Calculations on a (100)-oriented WRuO₄ surface (Cmmm) (6.8 Å thin film) with r2SCAN yield a vacuum work function of 5.81 eV.
Calculations on a (112̄0)-oriented MnCo surface (P6̄m2) (7.3 Å thin film) with PBE (remark: doubtful) yield a vacuum work function of 4.49 eV.
Calculations on an ultrathin sheet of niobium(IV) selenide with PBEsol yield a vacuum work function of 5.59 eV.
With PBEsol, we obtain for a (101)-oriented HfWO₄ surface (P4/mmm) (8.6 Å thin film) a vacuum work function of 3.88 eV.
Calculations on a thin film exposing the (001) face of germanium oxide (thickness of about 9 Å, with substitution of the outermost O by Se) with optB88-vdW yield a vacuum work function of 5.13 eV.
With PBEsol, we obtain for a (111)-oriented L12 Ni₃Fe surface (Pm3̄m) (8.1 Å thin film) a vacuum work function of 5.17 eV.
With PBEsol, we obtain for an ultrathin sheet of SnGeBiSb₃Se₈ (remark: doubtful) a vacuum work function of 5.46 eV.
Calculations on a (010)-oriented Ta₅WC₆ surface (Cmmm) (13.4 Å thin film) with PBE yield a vacuum work function of 3.78 eV.
With LDA, we obtain for the (010) surface of TiNiS2 (Imm2) (5.6 Å film) a vacuum work function of 4.81 eV.
With PBEsol, we obtain for a (110)-oriented MnFe surface (Pm3̄m) (3.9 Å thin film) (remark: doubtful) a vacuum work function of 4.68 eV.
In experiments on Sc (P63/mmc), the work function is 3.5 eV. With PBEsol, we obtain for a (101̄0)-oriented hcp scandium surface (P6₃/mmc) (11.5 Å thin film) a vacuum work function of 3.57 eV.
Calculations on the (001) surface of IrCoSi2 (P21) (13.7 Å film) with PW91 yield a vacuum work function of 4.53 eV.
With r2SCAN+D3(BJ), we obtain for a (100)-oriented Hf₂Pd surface (I4/mmm) (6.5 Å thin film) a vacuum work function of 3.44 eV.
Calculations on a (110) film of AuGaAl (about 11 Å thick, with Mg for the outermost Al) with WC yield a vacuum work function of 4.21 eV.
Calculations on a (001)-oriented W₂Mo₅ surface (C2/m) (5.2 Å thin film) with PBE yield a vacuum work function of 3.74 eV.
Calculations on a thin film exposing the (101) face of AgAu (film thickness ~10 Å, {111}-oriented with respect to the parent cubic axes, Cu in place of the outermost Ag) with PBE yield a vacuum work function of 4.92 eV.
Calculations on the (010) surface of Ni2Ge (Pnma) (7.7 Å film) with r2SCAN yield a vacuum work function of 4.86 eV.
With PBE+U, we obtain for a (110)-oriented ZrTi₂N₂O surface (I4mm) (8.7 Å thin film) a vacuum work function of 2.18 eV.
With r2SCAN, we obtain for a (101̄0)-oriented TiReSi surface (P6̄2m) (19.7 Å thin film) a vacuum work function of 4.57 eV.
Calculations on a (110)-oriented L21 VCo₂Sn surface (4.3 Å thin film) with PW91 yield a vacuum work function of 4.59 eV.
Calculations on the (111) surface of PdMg3 (Pm-3m) (9.6 Å film) with PBEsol yield a vacuum work function of 4.07 eV.
Calculations on a thin film exposing the (100) face of tellurium (thickness of about 11 Å, with substitution of the outermost Te by Se) with WC (remark: doubtful) yield a vacuum work function of 5.02 eV.
Calculations on the (11-20) surface of TaNbN2 (P-6m2) (8.9 Å film) with PBEsol yield a vacuum work function of 4.05 eV.
With PBEsol, we obtain for a (100)-oriented ZrNiSi₂ surface (Pmn2₁) (5.8 Å thin film) a vacuum work function of 4.19 eV.
With r2SCAN, we obtain for an ultrathin sheet of TaAsCl (R3m) (1-layer slab) (remark: doubtful) a vacuum work function of 5.15 eV.
With PBE, we obtain for a (001)-oriented cobalt monoboride surface (Pnma) (7.8 Å thin film) a vacuum work function of 5.03 eV.
Calculations on a (101)-oriented PdPb₂ surface (I4/mcm) (9.1 Å thin film) with LDA yield a vacuum work function of 4.26 eV.
With LDA, we obtain for a sheet of Sn2Ge2H (with F for the outermost H) a vacuum work function of 7.34 eV.
With r2SCAN+rVV10, we obtain for an ultrathin sheet of ScSbSeTe₂ (R3m) (2-layer) (remark: doubtful) a vacuum work function of 3.28 eV.
Calculations on the (110) surface of Li3Cd (Fm-3m) (13.9 Å film) with r2SCAN+D3(BJ) yield a vacuum work function of 3.27 eV.
With PBEsol, we obtain for a (111)-oriented L12 Fe₃Ni surface (6.0 Å thin film) a vacuum work function of 5.08 eV.
Calculations on a (110)-oriented platinum digermanide surface (Pnnm) (12.7 Å thin film) with RPBE yield a vacuum work function of 4.10 eV.